Computed values

We ran GAM on Ga₄N₂PAs (P3m1, trigonal) (P3m1 chemical order, 20% hetero-pairs) (remark: doubtful: it includes the strain energy of another functional's geometry) and found that its enthalpy of formation is 0.0 eV per atom.

When AuMo₂ (I4/mmm, tetragonal) is calculated with PBEsol, the density of electronic states g(E) within roughly 0.2 eV on either side of the Fermi level is 0.735 states/eV per atom and the mean carrier speed at the Fermi energy is 5.486 10⁵ m/s.

We ran RS-DDH on C20H8O2 (P21/c) and found that its calculated direct gap E_g,dir is 3.302 eV.

We ran vdW-DF-cx on TiNbN2 (P4/mmm) and found that its cell volume per atom is 10 A^3/atom.

When Sn₄Ti₂SrBaO₁₂ (I4mm, tetragonal) ((001) biaxial strain, ε_∥ = +2%, ε_⊥ = 0) is calculated with evGW0@r2SCAN, the calculated direct gap E_g,dir is 3.689 eV.

When TiCu2Ga (Fm-3m) is calculated with PBEsol, the cell volume per atom is 13 A^3/atom.

When VMoHfS₆ (P312, trigonal) is calculated with r2SCAN+rVV10, the density of electronic states g(E) within roughly 0.2 eV on either side of the Fermi level is 0.514 states/eV per atom, the spin polarisation of the electronic states near the Fermi level is 97.68 % and the largest single-site spin moment (m_max) is 1.497 μ_B.

When PbMoF6 (R-3m) is calculated with SevenNet-0 (machine-learned potential), the frequency of the lowest Γ-point optical mode (negative values denote imaginary frequencies) is -81.66 cm-1.

When Sc4Co2PdZn (R-3m) (spins ferromagnetic) is calculated with PBEsol, the cell length a is 4.493 Å, the cell length c is 22.10 Å, the volumetric mass density is 6.053 g/cm3 and the average nearest-neighbor distance ⟨d_NN⟩ is 2.750 Å.

As measured, unstrained TeO2 (P43212) has a = 4.811, c = 7.613 Å (powder X-ray diffraction). As measured, unstrained TeO2 (paratellurite, P41212) has a density of 5.99 g/cm³ (298 K). We ran HSE06 on alpha-tellurium dioxide (P4₁2₁2, tetragonal) (under biaxial strain of +2% in the (001) plane) and found that its cell length a is 4.959 Å, its cell length c is 7.649 Å, its volumetric mass density is 5.635 g/cm3, its average nearest-neighbor distance ⟨d_NN⟩ is 1.867 Å, its shortest O–X distance (X in the first shell) is 1.867 Å and its distance from oxygen to the furthest atom in its first coordination sphere is 2.127 Å.

We ran vdW-DF on Pb₃Ti₅ (P6₃/mcm, hexagonal) (uniaxial strain ∥ [0001]: -1.2%) and found that its density of electronic states g(E) within roughly 0.4 eV on either side of the Fermi level is 1.049 states/eV per atom.

When IrCo₃Ta₂ (R3̄m, rhombohedral) is calculated with LDA, the density of electronic states g(E) within roughly 0.2 eV on either side of the Fermi level is 1.382 states/eV per atom, the spin polarisation of the electronic states near the Fermi level is -37.51 % and the largest single-site spin moment (m_max) is 0.556 μ_B.